| Crystal | Symmetry | Case | Theory | Result | observed |
|---|---|---|---|---|---|
| Cu<sub>2</sub>Ti | Cmcm, no. 63 | - | DFT (LDA) | heat of formation -0.12 eV atom⁻¹ | - |
| ordered CdSe<sub>0.5</sub>Te<sub>0.5</sub> | R3m, no. 160 | -2% axial strain in the [0001] direction | CHGNet 0.3.0+D3(BJ) (machine-learned potential) | volume 31.4 Å^3/atom | - |
| CCdN<sub>2</sub> | R-3m, no. 166 | +1.5% axial strain in the [1-100] direction | DFT-PBEsol | lattice constant a 3.570 Å; lattice constant c 14.49 Å; D<sub>calc</sub> 4.796 g cm⁻³; average nearest-neighbor distance 1.517 Å; d<sub>min</sub>(N–first shell) 1.236 Å; maximum distance from N to its first-shell neighbors 1.236 Å | unstrained CCdN2 (R-3m): a = 3.532, c = 14.555 Å (diffraction) |
| BaSrGe | F-43m | - | DFT-HSE06 | calculated direct gap E<sub>g</sub>,dir 0.580 eV | - |